Calculated properties

| crystal | space group | system | functional | result | measured |
|---|---|---|---|---|---|
| Ti5AlSb3 | P63/mcm | - | r²SCAN | magnetic moment 0.00 Bohr magnetons per atom | - |
| RhPd2Be2 | I4/mmm | - | anisotropic Eliashberg theory in PBEsol | anisotropic Eliashberg Tc 0.1 K | - |
| RbPbO(BO3) | Pnma | - | r²SCAN | volume 14.9 Å³/atom | - |
| Na2HgF4 | Cmmm | - | r²SCAN | ΔEf -2.31 eV atom⁻¹ | - |
| YI3 | P63/mmc | - | DD-r2SCANH with spin-orbit coupling | lowest direct band-to-band transition energy minus band gap in DD-r2SCANH 0.00 eV | - |
| Ca(ClO4)2 | Fddd | - | r2SCAN+rVV10 | volume 11.6 Å³/atom | Ca(ClO4)2 (Pbca): volume = 13.46 Å³/atom (295 K, diffraction) |
| Ba3PbS | R-3c | - | GGA-PBE | volume 42.9 Å³/atom | - |
| Y3Mg2Cu3Tl | Amm2 | - | r²SCAN | calculated band gap 0.00 eV | - |
| Rb2O | R-3m | - | r2SCAN+rVV10, harmonic | lowest Γ-point optical phonon frequency (r2SCAN, negative if imaginary) 42 1/cm; r2SCAN maximum zone-center phonon frequency without the nonanalytic correction 292 1/cm; lowest r2SCAN vibrational frequency among modes that double the unit cell (negative for an imaginary mode) -13 1/cm; softest unstable phonon frequency calculated with the r2SCAN functional (negative, or 0 if there is none) -13 1/cm; maximum phonon frequency (r2SCAN) 338 1/cm | - |
| AgAuZn2 | Fm-3m | - | GGA-PBE | calculated band gap 0.00 eV | - |
| Gd6OsBi2 | P-62m | - | r2SCAN+rVV10 | calculated bandgap of the F-filled structure 0.00 eV | - |
| CaTi2O2(AsO4)2 | Fdd2 | - | r²SCAN | D_calc 4.01 g/cm3; cohesion energy 5.46 eV atom⁻¹ | - |
| Th2H2Se | P-3m1 | - | r²SCAN | ΔEf -0.98 eV atom⁻¹ | - |
| Ta5WSe3 | Pmmn | - | r²SCAN | calculated band gap 0.00 eV | - |
| NaCoF4 | P1 | - | r2SCAN+U | ΔEf -2.43 eV atom⁻¹ | - |
| NiBO3 | R-3 | - | GGA-PBE | maximum atomic magnetic moment μ_max 1.37 μB; magnetisation μ0M 0.00 T; E(lowest non-FM order) − E(FM) -10 meV per magnetic atom | - |
| Mn3IrN | P63/mmc | - | r²SCAN | magnetic moment 0.68 Bohr magnetons per atom | - |
| Li2ThN2 | P-3m1 | - | HSE06+D3 | calculated band gap 3.22 eV | - |
| Tl2Cu6Zn2Te9 | Immm | - | r²SCAN | magnetic moment 0.00 Bohr magnetons per atom | - |
| ScHf3Ni2 | Fmm2 | - | GGA-PBE | ΔEf -0.30 eV atom⁻¹ | - |
| MnRuOs | Amm2 | - | r²SCAN | ΔEf 0.01 eV atom⁻¹ | - |
| Y3Pb | Pm-3m | (100)-oriented surface | r²SCAN | γ_surf 0.93 J/m2 | - |
| CsPS3 | Immm | - | r²SCAN | volume 31.6 Å³/atom | - |
| hexagonal Na3P | - | - | r2SCAN+rVV10 | shear modulus 18 GPa; Young's modulus (Y) 43 GPa | - |